crystal  space group  system  lab value  functional  result
cubic ceria  -  +1% biaxial strain in the (001) plane  unstrained CeO2 (Fm-3m): volume = 13.18 Å³/atom (298 K, diffraction)  PET-OMat-S+D3(BJ) (machine-learned potential)  average volume per atom 14 A^3/atom
TiPtCu  P6̄m2  -  -  DFT-PBEsol  average volume per atom 14 A^3/atom
HfRhPdCu  Pmmm  -  -  PET-OMAD-S (machine-learned potential)  G_H 84.24 GPa; VRH Young's modulus 219.0 GPa; Poisson's ratio (Voigt–Reuss–Hill average) 0.300; longitudinal sound velocity v_l (polycrystalline) 4.791 km s⁻¹; v_t (polycrystal) 2.561 km s⁻¹; Debye temperature Θ_D from the average sound velocity 348.6 K
HfAuCu₄  F4̄3m  at 4 GPa  -  PET-OMat-S (machine-learned potential)  lowest zone-centre optic mode frequency (negative when imaginary) 106.1 cm^-1